Computed values

compound & space group & expt. & theory & cell volume per atom [Å³/atom] \\
\hline
tetragonal yttrium nickel palladium hydride (YNiPd$_2$H) & P4/mmm, #123 & - & r2SCAN meta-GGA & 13 \\
orthorhombic potassium sodium aluminum arsenide (K$_2$NaAlAs$_2$) & Ibam, #72 & - & HSEsol & 27 \\
rhombohedral cobalt ruthenium sulfide (Co$_3$RuS$_8$) & R$\bar{3}$, #148 & - & r2SCAN meta-GGA & 14 \\
NaTlCr2Cl6 & R3 & - & r2SCAN+rVV10 & 23 \\
tetragonal LiPdCuAu intermetallic & P4/nmm, #129 & - & r2SCAN meta-GGA & 14 \\
antiperovskite Ba$_3$SnO & Pm$\bar{3}$m, #221 & volume = 32.34 Å³/atom (diffraction) & HSE06 hybrid DFT & 33 \\
tetragonal barium iron fluoride (Ba$_2$FeF$_6$) & I4/mmm, #139 & - & r2SCAN+U & 15 \\
Mg2Nb3B4O3 & P-3m1 & - & DFT (PBE) & 10 \\
Lu2Co7Pd5 & I4/mmm & - & r2SCAN meta-GGA & 14 \\
MnB4O7 & Cmcm & - & r2SCAN meta-GGA & 8 \\
cubic MgAuAl intermetallic & F$\bar{4}$3m, #216 & - & r2SCAN meta-GGA & 20 \\
cubic cesium potassium arsenide (CsK$_2$As) & Fm$\bar{3}$m, #225 & - & r2SCAN+rVV10 & 34 \\